Compound	Symmetry	Case	Theory	Remark	Mean atomic volume [Å^3/atom]	lab value
Ag2Ga2Se3Te	P3m1	-	PBE+D3(BJ)	-	23.2	-
orthorhombic TiNiSi	Pnma	-	DFT (PBE)	-	13.3	volume = 13.19 Å³/atom (diffraction)
GaAlN2	P4/mmm	-0.8% isotropic strain within the (001) plane	SCAN	-	8.8	-
WMoSe2Te2	P3m1	-	PBE+D3(BJ)	-	21.9	-
rock-salt TiN	Fm-3m	-	DFT-LDA	-	9.1	volume = 9.51 Å³/atom (diffraction)
HfSnO4	P4/nbm	-	DFT (PBEsol)	-	11.0	-
L10 PtFe	P4/mmm	-	EAM (force field)	-	12.8	volume = 13.80 Å³/atom (diffraction)
KAuO2	Cmcm	-	DFT (PBE)	-	20.6	KAuO2 (Pmmm): volume = 15.75 Å³/atom (diffraction)
Ir6PtNi	P-6m2	-	MACE-MPA-0 (machine-learned potential)	-	14.3	-
cubic perovskite PbGeO3	-	under uniaxial strain of -1% in the [001] direction	DFT (PBEsol)	-	11.3	unstrained PbGeO3 (R-3): volume = 17.08 Å³/atom (293 K, diffraction)
La2RuAlO6	P4/mmm	9 GPa	DFT (PBEsol)	-	11.0	-
In6Se7	P21/m	under uniaxial strain of +1% in the [100] direction	DFT (r2SCAN)	-	26.5	unstrained In6Se7 (P21): volume = 25.55 Å³/atom (diffraction)
Sc2In2AlN5	R3m	-1.5% uniaxial strain along [0001]	DFT (PBEsol)	-	11.1	-
Co3NiSi8	Cmmm	-	DFT (PBEsol)	-	12.6	-
Sr2MoCrO6	P4/mmm	-	PET-OMat-S (machine-learned potential)	not the ground state	12.7	-
Sn3S2Se	C2/m	C2/m atomic arrangement	DFT (PBE)	-	25.7	-
ε-Bi2O3	-	+1% isotropic strain within the (100) plane	PBE+D3	-	18.8	unstrained Bi2O3 (Pccn): volume = 17.62 Å³/atom (293 K, diffraction)
Nb2SeTe3	P3m1	-	rev-vdW-DF2	-	26.7	-
TiPt6Si6	P6/mmm	10 GPa	DFT (PBE)	-	14.9	-
Li2CuO2	C2/c	-1% uniaxial strain along [100]	DFT (PBEsol)	-	10.2	unstrained Li2CuO2 (Immm): volume = 9.85 Å³/atom (diffraction)
Ru4Pt2NiAl7	P4mm	-	DFT (r2SCAN)	-	13.3	-
Ge5Si3	Pmm2	under uniaxial strain of +0.75% in the [100] direction	Tersoff (force field)	-	21.7	-
Ti4MoN5	C2/m	-3% biaxial strain in the (001) plane	PET-OMAD-S (machine-learned potential)	-	9.1	-
ScIn2Ga3N6	P31m	-	DFT (PBEsol)	-	13.2	-
Hf2V2Si3Ge	Pm	+2.4% biaxial strain in the (001) plane	SevenNet-0 (machine-learned potential)	-	15.6	-
TiCrN	Cmmm	-	DFT (PBE)	-	11.0	-
ZnSiP2	R3m	-	PET-OMat-S (machine-learned potential)	-	19.6	-
PdIn3	P63/mmc	-	DFT (r2SCAN)	-	25.1	-
CdZn2Te3	P3m1	-1% uniaxial strain along [1-100]	PET-MAD-S 1.6 (machine-learned potential)	-	30.5	-
KGaGeO4	P63	-	DFT (PBEsol)	-	15.8	-
cubic CaF2	-	under uniaxial strain of +1.5% in the [110] direction	PBE+D3(BJ)	-	13.7	unstrained CaF2 (Fm-3m): volume = 13.58 Å³/atom (diffraction)
ZnSnO3	R32	-1% isotropic strain within the (0001) plane	DFT (PBEsol)	-	11.3	-